Within GGA-PBEsol, W4Mo in Fmmm (+2.4% uniaxial strain along [010]) is found to have a mean atomic volume of 15.8 A^3/atom.
Within PET-OMat-S (machine-learned potential), Rb2LiBi in Cmcm (-1% biaxial strain in the (001) plane) (remark: without LO-TO splitting) is found to have a top zone-centre optical mode of 396 cm-1.
Ga₅AlP₂As₄ in No. 146 (uniaxial strain ε = +2.4% along [11̄00]) was studied in r²SCAN (remark: without LO-TO splitting), where its top zone-centre optical mode equals 407 cm-1.
CaCuIn₂ in No. 63 was studied in HSE, where its mean atomic volume equals 22.6 A^3/atom. Experiment gives CaCuIn2 (Cmcm) a volume of 22.09 Å³/atom (diffraction).
Nb₆CN₂ in No. 162 was studied in r²SCAN, where its formation energy equals -0.92 eV/atom.
Within HSE, YSc₂AlN₄ in No. 166 ((101̄0)-plane biaxial strain: +0.8%) (remark: without LO-TO splitting) is found to have a top zone-centre optical mode of 697 cm-1.
AgAuGa2Se4 in I-4 was studied in PET-OMAD-S (machine-learned potential), where its formation energy equals -0.35 eV/atom.
Mg7ZnSn4 in P-43m was studied in r²SCAN, where its lowest ω_opt(Γ) (< 0 if imaginary) equals 51.59 cm-1.
Within HSE06+D3, CNH6F in R3m (+1.5% biaxial strain in the (0001) plane) (remark: doubtful: two programs disagree under rVV10) is found to have a lattice constant c of 13.09 angstrom.
Within WC, Cu₂GeO₂ in No. 15 (remark: doubtful) is found to have an orientationally averaged effective hole mass (harmonic average) of 0.907 m₀.
Co3InC in Pm-3m was studied in r²SCAN (remark: doubtful: the cells may be in different spin or electronic states, so their differences needn't come from the stated change), where its lattice parameter a equals 3.792 angstrom, its ρ_calc equals 9.245 g/cm^3, its average distance from each atom to its closest neighbor equals 2.053 angstrom and its average distance between C and its 6 nearest neighbours equals 1.896 angstrom.
Within HSE, TaPdS₂ in No. 187 (lattice fixed to that of VPdS₂) is found to have a theoretical electronic band gap of 0.00 eV.
Tl2FBr in R-3m was studied in LDA, where its electron effective mass equals 0.30 m₀.
Within LDA, RuPt in No. 123 is found to have a mean atomic volume of 13.9 A^3/atom.
ordered Sn₀.₅Si₀.₅O₂ in No. 82 was studied in GGA-PBEsol, where its theoretical minimum direct band gap equals 3.547 eV.
Within r²SCAN, InAl2PAs2 in P3m1 is found to have a theoretical minimum direct band gap of 1.482 eV.
Ta₂Rh in No. 140 was studied in PET-OMat-S (machine-learned potential), where its formation energy equals -0.30 eV/atom.
Within LDA, PbSnSSe in No. 10 is found to have a formation energy of -0.61 eV/atom.
Bi4O7 in P-1 (+3% biaxial strain in the (100) plane) was studied in r²SCAN, where its mean atomic volume equals 16.3 A^3/atom. In experiments on unstrained Bi4O7 (P-1), the volume is 15.47 Å³/atom (diffraction).
InSe in No. 12 ((100)-plane biaxial strain: +0.75%) was studied in r2SCAN+D3(BJ) (remark: doubtful: it relaxed to a cell whose proportions differ from the given one's by over 8%), where its energy difference ΔE with respect to the unstrained lattice equals 0.512 meV atom⁻¹ and its mean biaxial stress (tension positive) equals 0.405 GPa.
BaAlIn₃ in No. 107 was studied in HSE, where its formation energy equals -0.40 eV/atom.
Sn3O4 in P21/c (+1% uniaxial strain along [001]) was studied in LDA, where its mean atomic volume equals 15.7 A^3/atom.
Within rev-vdW-DF2, GaS in P63/mmc is found to have a density of electronic states g(E) within roughly 0.2 eV on either side of the Fermi level of 0.293 states/eV per atom, a mean Fermi velocity ⟨v_F⟩ of 7.993 10⁵ m/s and a structural energy difference relative to the R3m form of 259.6 meV atom⁻¹.
Within HSE, Rb₃LaF₆ in No. 12 is found to have a theoretical electronic band gap of 7.81 eV.